Computed values

InGaSe2 in R3m, #160, (0001)-plane biaxial strain: +3% by PBEsol+D3 -> volume 26.4 Å³/atom
La3FeAl2O9 in Cmmm, #65 by PBEsol -> volume 10.8 Å³/atom
PdNiSi2 in Pmn21, #31, (010)-plane biaxial strain: +1% by LDA -> volume 13.2 Å³/atom
spinel CuIr2S4, (001)-plane biaxial strain: -3% by PBE -> volume 16.9 Å³/atom [measured: unstrained CuIr2S4 (Fd-3m): volume 17.05 Å³/atom (295 K, diffraction)]
WGeSi in C2/m, #12, (010)-plane biaxial strain: -1.2% by PET-OMAD-S (machine-learned potential) -> volume 13.9 Å³/atom
Na6MnCl8 in Fm-3m, #225, uniaxial strain ε = -3% along [110] by PBEsol (remark: doubtful) -> hole mass (harmonic mean over directions) 3.434 m_e
PrAlSn in I41md by SevenNet-0 (machine-learned potential) -> lowest optical phonon at the zone centre (negative if imaginary) -28.61 cm⁻¹
Au3Cu3Bi2 in Amm2, #38 by PBE -> volume 19.5 Å³/atom
Zn3As2 (zinc arsenide) in Pn-3m, #224, at the lattice parameters of Zn3P2 by PBE+D3(BJ) -> density of states within about 0.2 eV of the Fermi level 0.141 states/eV per atom
Cd2MgZnS2Se2 in Fmm2, #42, uniaxial strain ε = -2.4% along [010] by PBE -> longest distance from Se to its first shell of neighbours 2.653 Å, mean transverse strain 0.801 %
ScAlN2 in P4/mmm, #123, pressure: 6 GPa by PBE (remark: doubtful) -> static dielectric constant 66.0
ZnSiN2 (zinc silicon nitride) in R3m, #160 by PBE+D3 -> lowest optical phonon at the zone centre (negative if imaginary) 154.1 cm⁻¹